Calculated properties

* wurtzite BN, +0.5% biaxial strain in the (11-20) plane: non-SCC DFTB (tight binding) average volume per atom 6 Å^3/atom; vs observed: unstrained BN (F-43m): volume 5.91 Å³/atom (diffraction)
* monoclinic Ag2In (space group Cm, monoclinic): r2SCAN+D4 ΔE_f 0.0 eV atom⁻¹